Computed values

Calculations on the (10-17) surface of CeThN2 in R-3m, #166 with DFT (PBE) yield a work function of 2.23 eV.
With DFT (PBE), we obtain for the (110) surface of B2 YAu in Pm-3m, #221 a work function of 3.33 eV.
With r2SCAN+rVV10, we obtain for the (100) surface of LiAl in Pm-3m a work function of 3.01 eV.
Calculations on the (110) surface of LaPt in Pmma, #51 with r2SCAN+rVV10 yield a work function of 2.83 eV.
With DFT (PBE), we obtain for the (211) surface of Ba2PdPt in Fm-3m a work function of 2.47 eV.
Calculations on the (110) surface of LuRhPo in F-43m with r2SCAN+rVV10 yield a work function of 3.62 eV.
With DFT (PBE), we obtain for the (111) surface of La3Tl in Pm-3m, #221 a work function of 3.04 eV.
As measured, the (100) surface of Au (Fm-3m) has a work function of 5.29 eV (fcc, (100) face, UPS). Calculations on the (100) surface of fcc gold with DFT (PBE) yield a work function of 5.10 eV.